Computed values

When SrRuO3 (I4/mcm) (+2% uniaxial strain along [001]) is calculated with AM05, the net magnetic moment μ is 0.32 μB per atom. Experiment gives unstrained SrRuO3 (orthorhombic distorted perovskite (GdFeO3 type), Pnma) a saturation moment per atom of 0.28 μB (high-field magnetization).
We ran DFT (PBEsol) on BaInFeF6 (P3m1) and found that its formation energy is -2.61 eV atom⁻¹.
We ran rVV10 on Ge2S3Te (Pmn21, No. 31) (same cell size and shape as Sn2S3Te) and found that its average nearest-neighbor distance is 2.480 Å and its average distance from the Ge site to its 6 nearest neighbors is 2.689 Å.
When SbAlNP (P2221, No. 17) is calculated with HSE06 hybrid DFT, the density of states N(E) averaged over approximately E_F ± 0.2 eV is 0.090 states/eV per atom.
We ran optB88-vdW on BiAlSe2 (C2/c, No. 15) (remark: doubtful: it includes the strain energy of another functional's geometry) and found that its formation energy is -0.63 eV atom⁻¹.
We ran DFT-LDA on NiIrCa2 (R3m, No. 160) (same cell size and shape as Sr2IrNi) and found that its density of states N(E) averaged over approximately E_F ± 0.2 eV is 0.963 states/eV per atom and its average band velocity magnitude at E_F is 2.348 10⁵ m/s.
When Ga4Cu2Fe (I4/mmm, No. 139) ((100)-plane biaxial strain: -1%) is calculated with HSE06 hybrid DFT (remark: without LO-TO splitting), the highest phonon wavenumber at q = 0 (without LO–TO splitting) is 307 cm-1.
When Mo5W3 (Im-3m, No. 229) is calculated with r2SCAN meta-GGA, the electron-phonon coupling constant λ is 0.362 and the electronic mean free path ℓ at 300 K is 13.77 nm.
When AgY2Si (Amm2, No. 38) is calculated with DFT (PBEsol), the ρ(300 K) is 56.9 μΩ-cm.
When MgCd4Te5 (Imm2, No. 44) is calculated with PET-MAD-S 1.6 (machine-learned potential), the bulk elastic modulus is 37 GPa.
When Sn2Mo6O (P-3m1, No. 164) is calculated with r2SCAN meta-GGA, the density of states N(E) averaged over approximately E_F ± 0.2 eV is 0.603 states/eV per atom.
When Sc2MgO4 (Imma, No. 74) is calculated with vdW-DF-cx (remark: doubtful: it includes the strain energy of another functional's geometry), the formation energy is -3.44 eV atom⁻¹.
When PtPd3 (Cmmm) is calculated with EAM (force field), the relative energy vs. the Pm-3m polymorph is -7.86 meV atom⁻¹.
We ran PET-OMAD-S (machine-learned potential) on GeSi3 (R3m, No. 160) ((0001)-plane biaxial strain: -1.6%) and found that its elastic strain energy is 6.152 meV atom⁻¹ and its average of the two in-plane principal stresses (tension taken as positive) is -3.059 GPa.
We ran DFT-LDA on CdZnGeS4 (I-4) and found that its formation energy is -0.64 eV atom⁻¹.
We ran PET-OMat-S (machine-learned potential) on InAl5As6 (P-31m, No. 162) (uniaxial strain ε = -3% along [1-100]) (remark: without LO-TO splitting) and found that its highest phonon wavenumber at q = 0 (without LO–TO splitting) is 279 cm-1.
When Cu3FeC6N6 (P-31m, No. 162) is calculated with SCAN, the largest single-site spin moment (m_max) is 0.455 μ_B.
We ran PET-OMat-S (machine-learned potential) on Zn8Te7S (P3m1, No. 156) and found that its κ_l,avg (300 K) is 7.100 W/(m·K), its lattice thermal conductivity perpendicular to the c axis at 300 K is 7.149 W/(m·K), its c-axis lattice thermal conductivity at 300 K is 7.000 W/(m·K) and its direction-averaged lattice contribution to the thermal conductivity at 300 K with every element isotopically pure is 7.307 W/(m·K).
When α-Al4SiC4 (uniaxial strain ε = +2% along [1-100]) is calculated with HSE06 hybrid DFT, the atomic volume is 11.3 Å^3/atom. Experimentally, unstrained Al4SiC4 (P63mc) has a volume of 11.20 Å³/atom (298 K, diffraction).
We ran DFT (PBEsol) on Al2In2N3As (Pm, No. 6) (-3% (001) biaxial strain, out-of-plane dimension fixed) and found that its lowest zone-centre optic mode frequency (negative when imaginary) is 46.85 cm-1.
We ran r2SCAN meta-GGA on Cr3NbC4 (Pm-3m, No. 221) and found that its ρ is 6.327 g/cm^3, its average nearest-neighbor distance is 2.136 Å, its lattice parameter a is 4.271 Å, its mean Nb–neighbor distance (6 nearest neighbors) is 2.136 Å and its mean Cr–neighbor distance (6 nearest neighbors) is 2.136 Å.
When Mg4SnGeO8 (F-43m) is calculated with SCAN0 (remark: doubtful: it includes the strain energy of another functional's geometry), the Mg2GeO4–Mg2SnO4 mixing energy (Fd-3m endmembers as reference) is 12.95 meV atom⁻¹.
When RbMg4P2Bi (R-3m) is calculated with r2SCAN+SOC, the CBM effective mass is 0.15 m₀.
When Mg3Zn2S3Se2 (R3m) (at 2 GPa) is calculated with AM05, the calculated minimum direct band gap is 2.165 eV.
We ran r2SCAN meta-GGA on ZnHg3SeTe3 (R3m, No. 160) and found that its lowest zone-centre optic mode frequency (negative when imaginary) is 17.73 cm-1.
We ran BEEF-vdW on KNaRb2H4 (Cmmm, No. 65) and found that its calculated bandgap is 2.78 eV.
When MoHf3 (Immm, No. 71) (same cell size and shape as Ti3Mo) is calculated with PET-MAD-S 1.6 (machine-learned potential), the lowest zone-centre optic mode frequency (negative when imaginary) is 87.48 cm-1.
We ran r2SCAN-L on GaAl2BAs4 (P3m1) (on the lattice of GaAl2BP4) and found that its calculated bandgap is 0.47 eV.
We ran HSE12s on FeSrN (P4/nmm, No. 129) and found that its net magnetic moment μ is 1.20 μB per atom.
When RhNiBaP2 (I-4m2, No. 119) is calculated with DFT (PBEsol), the lowest zone-centre optic mode frequency (negative when imaginary) is 88.87 cm-1.
We ran PET-MAD-S 1.6 (machine-learned potential) on TiWB (Cmcm) and found that its polycrystalline shear modulus in the Voigt-Reuss-Hill approximation is 136.0 GPa, its Hill Young's modulus E_H is 333.3 GPa, its ν_VRH is 0.226, its longitudinal wave speed c_L in a polycrystal is 5.932 km s⁻¹, its polycrystalline transverse sound velocity is 3.531 km s⁻¹ and its Debye characteristic temperature from elastic data is 504.1 K.
When BaAuZn2Ga (I4mm) is calculated with r2SCAN meta-GGA, the density of states N(E) averaged over approximately E_F ± 0.2 eV is 0.503 states/eV per atom, the Drude ħω_p (rms average over x, y and z) is 4.123 eV, the Drude ħω_p (ab-plane component) is 4.022 eV, the Drude ħω_p (c-axis component) is 4.317 eV, the mean ρ_0 × λ over crystal directions is 18.99 10⁻¹⁶ Ω m² and the ρ_0λ within the basal plane is 17.09 10⁻¹⁶ Ω m².